* Na4NiTeO6 (P-1), at T = 300 K: r2SCAN+U median heat-carrier MFP 14 nm, median speed of heat-carrying phonons 3.1 km s⁻¹, median τ of heat-carrying phonons 4.3 ps
* YBiO4 (I41/a), electron transport: r2SCAN + spin-orbit coupling max. power factor/τ (T = 300 K) 2.5 ×10¹⁰ W/(m K² s), max. power factor/τ (T = 600 K) 6.6 ×10¹⁰ W/(m K² s), max. power factor/τ (T = 900 K) 12 ×10¹⁰ W/(m K² s)
* Se2S (P21): r2SCAN+rVV10 and r2SCAN (remark: signs depend on the cell's orientation) piezoelectric coefficient d14 8.6 pC/N, piezoelectric coefficient d16 11.1 pC/N, piezoelectric coefficient d21 0.3 pC/N, piezoelectric coefficient d22 5.8 pC/N, piezoelectric coefficient d23 -0.4 pC/N, piezoelectric coefficient d25 9.0 pC/N
* Ba2FeUO6 (Fm-3m), at T = 300 K: r2SCAN+U phonon thermal conductivity 5.1 W/mK, κ_L (isotopically pure) 5.1 W/mK, lattice contribution to the thermal conductivity with 100 nm grains 4.1 W/mK, phonon thermal diffusivity 2.1 mm²/s, isochoric volumetric heat capacity 2.40 MJ/(m³ K), heat-capacity-weighted anharmonic phonon linewidth as a percentage of frequency 2.6
* AlTaO4 (I41md), at T = 300 K: r²SCAN phonon thermal conductivity 11 W/mK, κ_L (isotopically pure) 11 W/mK, lattice contribution to the thermal conductivity with 100 nm grains 6.6 W/mK, phonon thermal diffusivity 3.8 mm²/s, isochoric volumetric heat capacity 2.85 MJ/(m³ K), heat-capacity-weighted anharmonic phonon linewidth as a percentage of frequency 1.9 [observed: AlTaO4 (C2/m): thermal conductivity = 3.9 W/(m K) (polycrystal, 94.5% dense, 298 K, laser flash with DSC heat capacity)]
* NaPrO2 (I41/amd), at T = 600 K: r²SCAN 50% quantile of the κ_L-weighted phonon frequency distribution for a 100 nm grain size 77 cm⁻¹, 90% quantile of the κ_L-weighted phonon frequency distribution for a 100 nm grain size 293 cm⁻¹
* Sr-celsian (SrAl2Si2O8) (C2/c): r²SCAN strongest IR peak position 935 cm⁻¹, maximum IR mode intensity 1553 km/mol, total intensity of the IR-active modes 8492 km/mol, maximum polar-mode LO frequency ω_LO 1139 cm⁻¹
* BaGeB2S6 (P1), mobile holes (h⁺): HSE06 + spin-orbit coupling Seebeck coefficient S at T = 900 K and doping concentration 1e+18 cm⁻³ 793 μV/K, Seebeck coefficient S at T = 900 K and doping concentration 1e+19 cm⁻³ 594 μV/K, Seebeck coefficient S at T = 900 K and doping concentration 1e+20 cm⁻³ 396 μV/K, Seebeck coefficient S at T = 900 K and doping concentration 1e+21 cm⁻³ 196 μV/K